DFT results

1. CuGeMgPd (space group F4̄3m, No. 216): GGA-PBEsol D(E) averaged from about 0.2 eV below to about 0.2 eV above EF 0.280 states/eV per atom, mean Fermi velocity ⟨vF⟩ 8.911 10⁵ m/s, shear modulus (VRH average) 19.06 GPa, E_VRH 54.13 GPa, elastic stiffness coefficient c11 119.0 GPa, elastic stiffness coefficient c12 110.0 GPa
2. Al₂C₃GaZr₆ (space group C2/m, No. 12): GGA-PBEsol cell volume per atom 17 Å³ per atom
3. BiGeO₅Sb (space group Cm, No. 8), uniaxial strain ε = +1.6% along [001]: r2SCAN+SOC cell volume per atom 15 Å³ per atom
4. MgSSeZn (space group Pna2₁, No. 33): PET-OMat-S+D3(BJ) (machine-learned potential) enthalpy of mixing ΔH_mix from the Pna21 end members MgZnS₂ and MgZnSe₂ -0.139 meV per atom
5. PSnW₂ (space group P4mm, No. 99): r²SCAN theoretical density 12.94 g/cm3, mean NN distance 2.592 Å, cell parameter a 3.229 Å, unit-cell parameter c 6.366 Å, mean bond length between the Sn site and its 9 nearest neighbours 2.961 Å
6. S₃SeSnZn₂ (space group Cm, No. 8): GGA-PBEsol static k value 10
7. Al₃PtRh₂ (space group P4/mmm, No. 123): PET-OMAD-S (machine-learned potential) formation energy from the elements -1.0 eV per atom
8. AgAu₃Zn₂ (space group P4/mmm, No. 123): LDA lowest zone-center optical phonon frequency (negative if imaginary) 66.98 cm^-1
9. RbN3 (space group R-3m): GGA-PBEsol (remark: without LO-TO splitting) highest phonon wavenumber at q = 0 (without LO–TO splitting) 2188 cm^-1; vs measured: RbN3 (I4/mcm): highest zone-centre phonon = 2008 cm⁻¹ (infrared)
10. NbVW₂ (space group Fm3̄m, No. 225): PBEsol+DMFT largest local d moment surviving at long times in the paramagnet 0.117 μ_B, max. d-shell μ_inst 1.809 μ_B, quasiparticle mass enhancement 1.079
11. TiAl3-type Pd3In (space group I4/mmm), +2% biaxial strain in the (110) plane: LDA D(E) averaged from about 0.2 eV below to about 0.2 eV above EF 0.480 states/eV per atom, mean Fermi velocity ⟨vF⟩ 5.619 10⁵ m/s, energy difference ΔE with respect to the unstrained lattice 8.856 meV per atom, average of the two in-plane principal stresses (tension taken as positive) 4.635 GPa
12. NaMgVO4 (space group Cmcm): MS1 me* 5.78 m_e
13. Au₄Ti (space group I4/m, No. 87), uniaxial strain ε = -1.5% along [100]: MACE-MPA-0 (machine-learned potential) energy difference ΔE with respect to the unstrained lattice 0.972 meV per atom, σ_uniaxial (tensile > 0) -1.180 GPa
14. AgBi₃S₆ (space group P1̄, No. 2): GGA-PBEsol cell volume per atom 24 Å³ per atom
15. MgSe (space group R3m): GGA-PBEsol shear modulus (VRH average) 14.78 GPa, E_VRH 40.22 GPa, elastic stiffness coefficient c11 70.02 GPa, elastic stiffness coefficient c12 40.76 GPa, elastic stiffness coefficient c13 34.78 GPa
16. CaFe₂I₆ (space group C2/m, No. 12): rVV10 (remark: doubtful: the run may have ended in a false, metastable or unconverged electronic or spin state) lowest zone-center optical phonon frequency (negative if imaginary) -133.1 cm^-1
17. Rb3RhF6 (space group R-3): PET-MAD-S 1.6 (machine-learned potential) elastic stiffness coefficient c11 55.76 GPa, elastic stiffness coefficient c12 38.13 GPa, elastic stiffness coefficient c13 26.90 GPa, elastic stiffness coefficient c33 44.88 GPa, elastic stiffness coefficient c44 5.50 GPa, highest Γ-point phonon frequency of the simulation cell 520.9 cm^-1
18. tritin tetraoxide (space group Pbam, No. 55): DD-r2SCANH calculated direct band gap 2.382 eV
19. niobium gallium carbide (space group R3̄m, No. 166): HSE D(E) averaged from about 0.2 eV below to about 0.2 eV above EF 0.349 states/eV per atom, mean Fermi velocity ⟨vF⟩ 5.986 10⁵ m/s
20. Au3Li (space group P4/mmm): r²SCAN lowest zone-center optical phonon frequency (negative if imaginary) 40.79 cm^-1, basal-plane ρe-ph at 300 K 3.662 μΩ-cm, phonon resistivity ρph parallel to c at T = 300 K 11.58 μΩ-cm, total EPC strength λ 0.309, electronic MFP λe (T = 300 K) 21.76 nm
21. ordered ScTe₀.₅Se₁.₅ (space group P1, No. 1): PET-OMat-S (machine-learned potential) (remark: without LO-TO splitting) highest phonon wavenumber at q = 0 (without LO–TO splitting) 272 cm^-1
22. CsI₆LaTl₂ (space group R3, No. 146): GGA-PBEsol elastic stiffness coefficient c13 7.87 GPa, elastic stiffness coefficient c33 10.56 GPa, elastic stiffness coefficient c44 3.58 GPa, ν (Hill average) 0.405, longitudinal sound speed in the polycrystalline material 1.605 km/s, speed of sound (shear waves, polycrystal) 0.642 km/s
23. Mg₂STe₃Zn₂ (space group Pmm2, No. 25), uniaxial strain ε = +2% along [100]: GGA-PBEsol (remark: doubtful) static k value 10
24. Au₂CuLa (space group I4/mmm, No. 139): PET-OMat-S (machine-learned potential) (remark: doubtful: the cell is unstable against strain in DFT) elastic stiffness coefficient c11 21.30 GPa, elastic stiffness coefficient c12 137.8 GPa, elastic stiffness coefficient c13 76.83 GPa, elastic stiffness coefficient c33 82.70 GPa, elastic stiffness coefficient c44 -59.31 GPa